Computed values

1. InAgSSe (space group Cc): GGA-PBEsol bulk modulus 56 GPa
2. CdMn3N (space group Pm-3m), at the lattice parameters of Mn3ZnN: LDA magnetic moment per atom 0.58 μB/atom
3. InCdRh2 (space group P4/mmm): r²SCAN softest optical mode frequency at q = 0 (negative if unstable) 130.9 cm⁻¹
4. RbLiTa2O6 (space group Pmm2): GGA-PBEsol effective mass of electrons 0.46 mₑ
5. chalcopyrite zinc germanium diarsenide: LDA ΔEf -0.13 eV per atom [experiment: formation enthalpy -73.2 kJ/mol, or -0.19 eV/atom]
6. Pb2SBr2 (space group R-3m): r²SCAN+rVV10 ΔEf -1.02 eV per atom
7. HgGaI (space group P3m1): r²SCAN+rVV10 elastic stiffness coefficient c33 20.97 GPa, elastic stiffness coefficient c44 14.51 GPa, Poisson's ratio (Hill) 0.293, longitudinal acoustic velocity (polycrystalline average) 2.101 km/s, polycrystalline transverse sound velocity 1.136 km/s, Debye temperature from elastic wave velocities 119.6 K
8. SiO2 (silicon(IV) oxide) (space group P6322), +1.6% [0001] uniaxial strain: AM05 (remark: without LO-TO splitting) top zone-centre optical mode 1202 cm⁻¹ [experiment: unstrained SiO2 (P42/mnm): highest zone-centre phonon 966.2 cm⁻¹ (Raman)]